Simulation summary

trigonal Mg₂B in P3̄m1 by SevenNet-0 (machine-learned potential) → Hill-averaged shear modulus GH 24.85 GPa, Young's modulus E in the Hill approximation 67.67 GPa, C11 176.5 GPa, C12 87.93 GPa, C13 45.63 GPa, C33 87.82 GPa
wurtzite ZnO in P63mc, +2% uniaxial strain along [11-20] by DFT-r2SCAN → mean transverse strain ε_trans -0.758 %
tetragonal AgTlS₂ in P4̄m2 by DFT-r2SCAN (remark: without LO-TO splitting) → maximum zone-center phonon frequency (no LO-TO splitting) 258 1/cm
tetragonal InAlAsBi in P4̄m2, same cell size and shape as InAlAsSb by DFT-HSE06 → calculated electronic band gap 0.21 eV
triclinic AgAl₅ in P1 by MACE-MPA-0 (machine-learned potential) (remark: without LO-TO splitting) → maximum zone-center phonon frequency (no LO-TO splitting) 261 1/cm
IrRhZnGa in F-43m, +3% biaxial strain in the (110) plane by optB86b-vdW → atomic volume 14.1 Å^3/atom
tetragonal Ir₅Cd in P4/mmm, same cell size and shape as Pt₅Cd by DFT-HSE06 (remark: without LO-TO splitting) → maximum zone-center phonon frequency (no LO-TO splitting) 190 1/cm
wurtzite GaSb in P63mc by DFT-PBEsol (remark: without LO-TO splitting) → maximum zone-center phonon frequency (no LO-TO splitting) 220 1/cm; vs lab value: GaSb (zinc blende, F-43m): highest zone-centre phonon = 225.6 cm⁻¹ (Raman scattering)